DFT results

PBEsol gives ordered GaSb0.1P0.7As0.2 (#6) a volume of 21.4 Å³/atom.

PBEsol predicts that MgV2O6 (#12) has a volume of 13.2 Å³/atom. As measured, it has a volume of 11.28 Å³/atom (diffraction).

PET-OMat-S (machine-learned potential) predicts that MgAg2 (C2/m) has a volume of 18.4 Å³/atom.

PBE gives ordered Na0.75Li0.25VO3 (#5) a volume of 14.2 Å³/atom.

Stillinger-Weber (force field) predicts that ordered Cd0.5Hg0.5Se0.5Te0.5 (#160) has a volume of 30.7 Å³/atom.

LDA gives TaN (P63/mmc) a volume of 10.4 Å³/atom. As measured, it has a volume of 9.89 Å³/atom (diffraction).

PBEsol gives BaAgNiP2 (I-4m2) a volume of 19.5 Å³/atom.

PET-OMat-S (machine-learned potential) predicts that SnSb2Te4 (#12) (remark: doubtful: the cells may differ in a second way, such as a distortion that only some of them made, so their differences needn't come from the stated change) has a volume of 32.5 Å³/atom. In the lab, SnSb2Te4 (R-3m) shows a volume of 31.94 Å³/atom (diffraction).

CHGNet 0.3.0 (machine-learned potential) gives LaMnSi (#129) a volume of 20.6 Å³/atom.

Stillinger-Weber (force field) predicts that Cd6Zn4S6Te3Se (P1) has a volume of 25.4 Å³/atom.

PBEsol predicts that Cs2CrFeCl6 (#12) has a volume of 25.9 Å³/atom.

PBEsol gives ordered PbSe0.5Te0.5 (#2) (remark: doubtful: it relaxed to a cell whose proportions differ from the given one's by over 8%) a volume of 30.8 Å³/atom.

PBE gives W3Re (#223) a volume of 16.0 Å³/atom.

PET-OMAD-S (machine-learned potential) predicts that Cu2HfP2 (P-3m1) has a volume of 14.9 Å³/atom.

PBE predicts that W2MoSi4Ge2 (#5) has a volume of 14.2 Å³/atom.

PBEsol predicts that ordered Al0.25In0.25Ga0.5Sb0.5As0.5 (#6) has a volume of 27.0 Å³/atom.

r²SCAN predicts that Sc4InN5 (Immm) has a volume of 11.7 Å³/atom.

MACE-MPA-0 (machine-learned potential) predicts that ordered AuAl1.25Ga0.75 (#215) has a volume of 18.9 Å³/atom.

MACE-MPA-0 (machine-learned potential) gives L12 Zr3Al a volume of 21.0 Å³/atom. Experimentally, it has a volume of 21.18 Å³/atom (diffraction).

PBE gives beta-Si3N4 a volume of 10.6 Å³/atom. Experiment gives it a volume of 10.42 Å³/atom (diffraction).

PBEsol predicts that Cd4Hg2SeSTe4 (#5) has a volume of 31.7 Å³/atom.

PBEsol predicts that ZnCdSn2As2P2 (P1) has a volume of 25.0 Å³/atom.

PBE predicts that LaSi2TaO8 (#119) has a volume of 12.1 Å³/atom.

PBEsol predicts that GaPO4 (#82) has a volume of 15.1 Å³/atom. Measurements on GaPO4 (P3121) find a volume of 12.74 Å³/atom (293 K, diffraction).